compound & symmetry & case & lab value & functional & remark & result \\
\hline
InScDy$_2$O & #123 & - & - & HSE06 & - & total magnetic moment per atom 2.19 μ_B/atom \\
Ti$_2$MgO$_5$ & #63 & constrained to the MgCr$_2$O$_5$ lattice & Ti2MgO5 (Cmcm): highest zone-centre phonon = 784 cm⁻¹ (at room temperature, by Raman spectroscopy, on a powder) & r2SCAN & without LO-TO splitting & highest Γ-point phonon frequency 746 cm^-1 \\